Calculated properties

r2SCAN predicts that monoclinic MnBeSi [P2_1/m] has a density of 4.77 g/cm³, an energy above competing phases of 233 meV/atom and a cohesive energy of 3.94 eV/atom.
r2SCAN+rVV10 gives trigonal ZnIn2Sb2Te [P3m1] a density of 5.65 g/cm³, an energy above competing phases of 104 meV/atom, a cohesive energy of 2.72 eV/atom and a states at Fermi level of 0.08 per eV per atom.
r2SCAN+rVV10 gives triclinic SnMo3SiN5 [P-1] a net magnetic moment of 0.00 μB/atom.
r2SCAN predicts that Cu3Au-type HfPt3 has a volume of 16.1 Å³/atom. When HfPt3 (P63/mmc) is measured, the volume is 15.83 Å³/atom (diffraction).